Computed values

HSE predicts that K2AuAsS4 (space group P21/m) has a calculated band gap of 1.78 eV.
r²SCANh gives Ba8CrZn7As8F8 (space group I-4m2) a total magnetic moment per atom of 0.12 μB/atom.
r²SCAN gives a (11-21)-oriented surface of Mg-Cu-In compound Mg6Cu2In (space group P-62m) a γ_surf of 0.61 J m-2.
r²SCAN+rVV10 gives ThSiS (space group I4/mmm) a contribution of {001} to the surface area of the equilibrium crystal shape (ECS) of 42.6 %.
DD-r²SCANH with spin-orbit coupling gives In2TeS4 (space group Pnna) an E_g^dir − E_g (DD-r2SCANH) of 0.00 eV.
r²SCAN gives the Ni-Zn-Al compound NiZnAl4 (space group I41/amd) a formation energy from the elements of -0.27 eV/atom.
r²SCAN gives PrHfPd6 (space group P4/mmm) a density of 11.70 g cm⁻³, an energy relative to competing phases of -2 meV atom⁻¹ and a density of states at the Fermi level of 0.18 per eV per atom.
r²SCAN+rVV10 predicts that L12 ScIr3 (space group Pm-3m) has a formation energy from the elements of -0.65 eV/atom.
r²SCAN+rVV10 gives Ca2NiGe2 (space group C2/m) an atomic volume of 20.4 Å^3/atom.
r²SCAN+rVV10 predicts that the (110) surface of antiperovskite La3AlN (space group Pm-3m) has a vacuum work function of 2.29 eV.
r²SCAN gives Cu2SiTeS2 (space group Cmc21) a shear modulus G of 35 GPa and an elastic modulus of 91 GPa.
r²SCAN predicts that the Hf-Fe-Al compound HfFeAl (space group Amm2) has a spin polarization of the current (negative for minority spin) of 0.00 %, a smallest principal plasma frequency of 1.18 eV, an ω_p (maximum over directions) of 2.33 eV, a product of bulk resistivity and electron mean free path of 29.8 10⁻¹⁶ Ω m², a best-axis ρλ product of 19.6 10⁻¹⁶ Ω m² and a (ρλ)_max (worst axis) of 63.5 10⁻¹⁶ Ω m².
r²SCAN gives Ba3O (barium oxide) (space group R-3) an atomic volume of 40.7 Å^3/atom.
r²SCAN predicts that the Zr-Fe-Co compound Zr2Fe2Co15 (space group R-3m) has a K_0 of 186 GPa.
HSE gives BiSc3S6 (bismuth scandium sulfide) (space group P21/m) a formation energy from the elements of -1.65 eV/atom.
r²SCAN+rVV10 gives CdZnPb2As4 (cadmium zinc lead arsenide) (space group I-4) a density of 6.65 g cm⁻³, an energy relative to competing phases of 104 meV atom⁻¹, a cohesive energy per atom of 2.74 eV/atom and a density of states at the Fermi level of 0.02 per eV per atom.
HSE gives Zn2FeV3O11 (zinc iron vanadium oxide) (space group P-1) a calculated band gap of 3.66 eV.
r²SCANh gives Sr2TaN3 (strontium tantalum nitride) (space group C2/c) a calculated minimum direct band gap of 3.56 eV, a density of 6.22 g cm⁻³ and an energy relative to competing phases of -158 meV atom⁻¹.
r²SCAN gives the Ho-Ni-In compound Ho2Ni2In (space group P4/mbm) a shear modulus G of 41 GPa and an elastic modulus of 107 GPa.
r²SCAN, against HSE06's band edges predicts that Cd substituting for Ge in Ag2GeS3 (space group Cmc21) has a donor ionisation energy (E_C − E_D) of 1.02 eV, an E_A − E_V of 0.78 eV and a deepest defect level measured from the nearest band edge of 0.78 eV.
r²SCAN with the RPA's correction gives a neutral O vacancy in cubic LaAlO3 (space group Pm-3m) an O vacancy formation energy with RPA correction of 6.94 eV.
r²SCAN gives Hf2TlC (space group P63/mmc) a total magnetic moment per atom of 0.00 μB/atom.
DFT-LDA gives an interstitial Co atom in tetragonal diplatinum silicide a binding energy E_b of one inserted Co atom of -1.09 eV, an effective volume of one added cobalt atom of 4.3 Å³ and a net spin moment change of the simulation cell after inserting one cobalt atom of 0.00 μB.
r²SCAN predicts that a (01-12)-oriented surface of Ba15PbZr12Ti4O48 (space group R3m) has a γ_surf of 1.09 J m-2.
r²SCAN+U predicts that a (110)-oriented surface of nickel(II) oxide (space group Fm-3m) (on: cation) (remark: with the H2O split) has an adsorption energy for H2O bound to a cationic metal or metalloid centre of -2.50 eV.
r²SCAN predicts that Ca2Ir2O7 (space group Imma) (remark: the magnetic order is undecided) has a total magnetic moment per atom of 0.07 μB/atom.
r²SCAN+U gives scandium vanadate (space group P-1) a K_0 of 87 GPa. As measured, ScVO4 (zircon, I41/amd) has a bulk modulus of 178 GPa (300 K, high-pressure powder XRD).
r²SCAN predicts that CdZnSe2 (cadmium zinc selenide) (space group P-4m2) has an electronic contribution to the dielectric constant from r2SCAN of 6.50.
r²SCAN predicts that SnTaNbO6 (space group Cc) has a density of 6.93 g cm⁻³, an energy relative to competing phases of -1 meV atom⁻¹ and a cohesive energy per atom of 6.52 eV/atom.
r²SCAN predicts that rock-salt scandium phosphide has an atomic volume of 18.8 Å^3/atom. Experiment gives it a volume of 18.74 Å³/atom (diffraction).
DD-RSH-CAM with spin-orbit coupling gives YTa3O9 (yttrium tantalum oxide) (space group P21/m) a calculated band gap of 5.95 eV.
HSEsol gives BaBi2O4 (barium bismuth oxide) (space group C2/m) a calculated minimum direct band gap of 3.94 eV, a density of 7.00 g cm⁻³ and an energy relative to competing phases of -30 meV atom⁻¹.